First-principles data

Hf2PtTa3 in R-3m by HSE06 -> mean density of states in a window of roughly ±0.2 eV centred on E_F 0.585 states/eV per atom
Cu2GeSiSr2 in P4mm by optB86b-vdW -> mean density of states in a window of roughly ±0.2 eV centred on E_F 0.502 states/eV per atom
chromium diarsenide in C2/m, uniaxially strained by +1.5% along [001] by r2SCAN -> mean density of states in a window of roughly ±0.2 eV centred on E_F 0.331 states/eV per atom, E_strained − E_unstrained 2.173 meV atom⁻¹, uniaxial stress (+ tensile, − compressive) 3.304 GPa
Mg2ZnNi in P4/mmm by HISS -> mean density of states in a window of roughly ±0.2 eV centred on E_F 0.288 states/eV per atom
CaGe2PdPt in I-4m2 by PBEsol -> mean density of states in a window of roughly ±0.2 eV centred on E_F 0.530 states/eV per atom, isotropically averaged Drude plasma energy 5.160 eV, basal-plane Drude plasma energy ħω_p 5.088 eV, Drude plasma frequency for light polarized along c 5.300 eV, bulk resistivity × MFP, directional mean 11.48 10⁻¹⁶ Ω m², ab-plane ρ × λ 10.90 10⁻¹⁶ Ω m²
AlB2-type chromium diboride, +0.75% isotropic strain within the (11-20) plane by r2SCAN+SOC -> mean density of states in a window of roughly ±0.2 eV centred on E_F 0.393 states/eV per atom, max. atomic spin moment m_s 2.203 Bohr magnetons, magnitude of the largest atomic orbital magnetic moment 0.010 Bohr magnetons [measured: unstrained CrB2 (hexagonal C32 (AlB2-type), P6/mmm): ordered moment = 0.5 μB (single crystal, for Cr, neutron scattering)]
Cu2MgSr in P63/mmc by HISS -> mean density of states in a window of roughly ±0.2 eV centred on E_F 0.418 states/eV per atom
TaZr2S5Se in P3m1 by LDA -> mean density of states in a window of roughly ±0.2 eV centred on E_F 0.486 states/eV per atom
Cu2GeLaSn in I4mm by PBEsol -> mean density of states in a window of roughly ±0.2 eV centred on E_F 0.307 states/eV per atom, isotropically averaged Drude plasma energy 4.906 eV, basal-plane Drude plasma energy ħω_p 4.804 eV, Drude plasma frequency for light polarized along c 5.102 eV, bulk resistivity × MFP, directional mean 16.08 10⁻¹⁶ Ω m², ab-plane ρ × λ 17.08 10⁻¹⁶ Ω m²
GaPtTi in P63/mmc by r2SCAN -> mean density of states in a window of roughly ±0.2 eV centred on E_F 0.565 states/eV per atom
CSnSr in P4/nmm by PBEsol -> mean density of states in a window of roughly ±0.2 eV centred on E_F 0.354 states/eV per atom, G_H 37.13 GPa, VRH Young's modulus 90.36 GPa, elastic stiffness coefficient c11 94.03 GPa, elastic stiffness coefficient c12 27.91 GPa, elastic stiffness coefficient c13 26.64 GPa
Ag2CaCu2 in I4/mmm by MS2 -> mean density of states in a window of roughly ±0.2 eV centred on E_F 0.371 states/eV per atom
AuNi2Pt3 in P4/mmm, at p = 10 GPa by HISS -> mean density of states in a window of roughly ±0.2 eV centred on E_F 0.302 states/eV per atom, degree of spin polarisation around E_F -22.80 %, max. atomic spin moment m_s 1.408 Bohr magnetons
Zn2C in P63/mmc, on the lattice of Al2C by WC -> mean density of states in a window of roughly ±0.2 eV centred on E_F 0.449 states/eV per atom
AgAsCa in I4/mmm by LDA -> mean density of states in a window of roughly ±0.2 eV centred on E_F 0.463 states/eV per atom
CaSSeY in R3m by r2SCAN+rVV10 -> mean density of states in a window of roughly ±0.2 eV centred on E_F 0.342 states/eV per atom, average Fermi velocity 6.382 10⁵ m/s